DFT results

ferroselite (FeSe<sub>2</sub>) | PET-OMAD-S (machine-learned potential) | bulk modulus B: 127 GPa; vs experiment: bulk modulus 121.6 GPa (marcasite type (ferroselite), single crystal, 298 K, second-order Birch-Murnaghan fit to 46 GPa, X-ray diffraction under pressure)
antifluorite Mg<sub>2</sub>Ge (Fm-3m), fixed Mg<sub>2</sub>Si cell | optB88-vdW | bulk modulus B: 54 GPa; vs experiment: unstrained Mg2Ge (Fm-3m): bulk modulus 54.6 GPa (single crystal, from measured single-crystal elastic constants)
rock-salt TaC | DFT-PBE | bulk modulus B: 329 GPa; vs experiment: bulk modulus 344 GPa (room-temperature experiment of Brown et al. 1966)
ordered Sn<sub>0.125</sub>Si<sub>0.875</sub> (I-42m) | DFT (r2SCAN) | bulk modulus B: 88 GPa
MoSeTe (P-6m2) | optB88-vdW | bulk modulus B: 52 GPa
Ru2FeSn (Fm-3m) | MACE-MPA-0 (machine-learned potential) | bulk modulus B: 195 GPa
CSi<sub>5</sub>N<sub>8</sub> (F-43m) | GFN1-xTB (tight binding) | bulk modulus B: 276 GPa
β-Sn<sub>3</sub>N<sub>4</sub> (P6<sub>3</sub>/m) | SevenNet-0+D3(BJ) (machine-learned potential) | bulk modulus B: 110 GPa; vs experiment: Sn3N4 (γ, spinel, Fd-3m): bulk modulus 149 GPa (equation of state)
CoRuSn<sub>4</sub> (P4/mmm) | MACE-MPA-0 (machine-learned potential) | bulk modulus B: 94 GPa
Au<sub>2</sub>Cu<sub>2</sub>InBi (I4mm) | MACE-MPA-0 (machine-learned potential) | bulk modulus B: 75 GPa
WP (P-6m2) | CHGNet 0.3.0 (machine-learned potential) | bulk modulus B: 196 GPa
ordered In<sub>0.5</sub>Al<sub>0.5</sub>Sb (P3m1) | DFT (r2SCAN) | bulk modulus B: 49 GPa
MgGeO<sub>3</sub> (R32) | DFT-PBE | bulk modulus B: 171 GPa; vs experiment: MgGeO3 (ilmenite, R-3): bulk modulus 187 GPa (powder, isothermal, K' assumed 4, cubic anvil press XRD)
AgZn<sub>2</sub>OH<sub>3</sub> (P4/mmm) | MACE-MPA-0 (machine-learned potential) | bulk modulus B: 76 GPa
Y<sub>4</sub>MnFe<sub>3</sub>Si<sub>4</sub> (P-4m2) | PET-OMat-S (machine-learned potential) | bulk modulus B: 83 GPa
AuScO<sub>2</sub> (R-3m) | PET-OMAD-S (machine-learned potential) | bulk modulus B: 148 GPa